Computed values

Ca3P4 (Fdd2, no. 43) by PBE → cell volume per atom 22.7 Å³ per atom
In2PSb (P3m1) by PBE+D3 (remark: doubtful: it includes the strain energy of another functional's geometry) → formation enthalpy -0.13 eV/atom
InGaS2 (P-6m2, no. 187) by PBE+D3(BJ) → calculated density 4.365 g cm⁻³, ⟨dNN⟩ 2.441 angstrom, unit-cell parameter a 3.729 angstrom, c-axis lattice parameter 15.71 angstrom, ⟨dNN⟩ (S site, 3-fold coordination) 2.441 angstrom
Cd3RhCrO6 (R-3c, no. 167) by r2SCAN → net magnetic moment μ 0.00 Bohr magnetons per atom
MgCoO2 (R3m, no. 160) by PET-OMat-S (machine-learned potential) (remark: not the ground state) → elastic stiffness constant C44 35.98 GPa, Voigt-Reuss-Hill Poisson ratio ν_VRH 0.338, polycrystalline longitudinal elastic wave velocity vl 6.696 km s⁻¹, vt (polycrystal) 3.313 km s⁻¹, θD^el 479.8 K
β-Ti by MACE-MPA-0 (machine-learned potential) → cell volume per atom 17.0 Å³ per atom [measured: volume = 17.68 Å³/atom (298 K, diffraction)]
SbO (Pm-3m, no. 221) by AM05 (remark: doubtful) → N(E) within ~0.2 eV of EF 0.226 states/eV per atom
Pd2Ni2GeSi3 (Pm, no. 6), +0.75% biaxial strain in the (001) plane by PBEsol → d_max from Ge to its first coordination shell 2.524 angstrom, strain perpendicular to the (001) plane -0.835 %
BaTiO3 (P4mm, no. 99), on the lattice of PbTiO3 by optB88-vdW → calculated lowest direct band-gap energy E_dir 2.587 eV [measured: unstrained BaTiO3 (P4mm): smallest direct gap = 3.05 eV (298 K, optical absorption)]
MgGeO3 (C2/m, no. 12), on the lattice of MgSiO3 by rigid-ion Morse (force field) → Hill-averaged shear modulus GH 73.26 GPa, polycrystalline Young's modulus (Hill) 195.1 GPa, Voigt-Reuss-Hill Poisson ratio ν_VRH 0.332, polycrystalline longitudinal elastic wave velocity vl 7.831 km s⁻¹, vt (polycrystal) 3.931 km s⁻¹, θD^el 606.2 K [measured: unstrained MgGeO3 (ilmenite structure, R-3): longitudinal speed of sound = 7.97 km/s (polycrystal), transverse speed of sound = 4.21 km/s (polycrystal)]
Ti5SiN8 (R-3m) by PBE → calculated density 4.248 g cm⁻³, ⟨dNN⟩ 1.955 angstrom, unit-cell parameter a 5.980 angstrom, c-axis lattice parameter 14.37 angstrom, mean distance between the Ti site and its first-shell neighbors 2.024 angstrom
Li2LaCd (Fm-3m, no. 225), on the lattice of Li2LaIn by r2SCAN → calculated band-gap energy 0.00 eV
Ta2O5 (Cmmm, no. 65), +2.25% biaxial strain in the (001) plane, other dimensions held by r²SCAN0 → calculated lowest direct band-gap energy E_dir 5.206 eV [measured: unstrained Ta2O5 (Amm2): band gap = 4.0 eV (powder, diffuse reflectance)]
KCoCrF6 (C2/c, no. 15) by PBE+U → cell volume per atom 15.8 Å³ per atom
InGa3Al2N6 (Cm), +1% biaxial strain in the (001) plane by PBE → hole conductivity effective mass (directional harmonic mean) 0.580 m₀, strain energy 2.237 meV/atom, mean in-plane stress (negative in compression) 3.049 GPa
KAlSTe (Pmm2, no. 25), at 3 GPa by r2SCAN → cell volume per atom 29.8 Å³ per atom